Simulation summary

TlKIn2O2 (Cm) / MACE-MPA-0 (machine-learned potential) / volume 24 A^3/atom
AlIn2P3 (Imm2, no. 44), in the unit cell of In2AlAs3 / PBEsol (remark: without LO-TO splitting) / maximum zone-center phonon frequency (no LO-TO splitting) 355 cm-1
Al2PtRu (P4/mmm, no. 123) / RPA@r²SCAN / heat of formation -1.0 eV atom⁻¹
Cl6CuKMn (P312, no. 149) / SCAN+rVV10 / net magnetic moment μ 0.6 μB/atom
Ge4NbTi2Zr3 (Amm2, no. 38), (100) in-plane biaxial strain of -0.8% / PBEsol+SOC / electronic DOS in a window of about ±0.2 eV centered on the Fermi energy 0.864 states/eV per atom
BiIPb2 (R-3m, no. 166) / TASK / calculated direct band gap 0.360 eV
Hf4NiSb (P4/mcc, no. 124) / BEEF-vdW / volume 20 A^3/atom
Ag2SrTe2 (C2/c, no. 15) / HSE06 / calculated direct band gap 1.819 eV / shear modulus (VRH average) 11.38 GPa / Hill Young's modulus E_H 30.51 GPa / energy relative to the P-3m1 phase 75.87 meV atom⁻¹ / VRH Poisson's ratio 0.340 / longitudinal wave velocity of the polycrystalline aggregate 2.836 km s⁻¹
Al3Ru4Ti (Cmcm, no. 63) / BEEF-vdW (remark: doubtful: it includes the strain energy of another functional's geometry) / heat of formation -0.7 eV atom⁻¹
Ge2TeSe (P4/mmm) / LDA / heat of formation -0.1 eV atom⁻¹
orthorhombic tridymite (SiO2) (C2221) / TM / volume 14 A^3/atom [experiment: volume = 15.08 Å³/atom (diffraction)]
H6Rb3Rh (Fm-3m, no. 225), at 3 gigapascals / HSE06+BSE / median optical transition energy 7.165 eV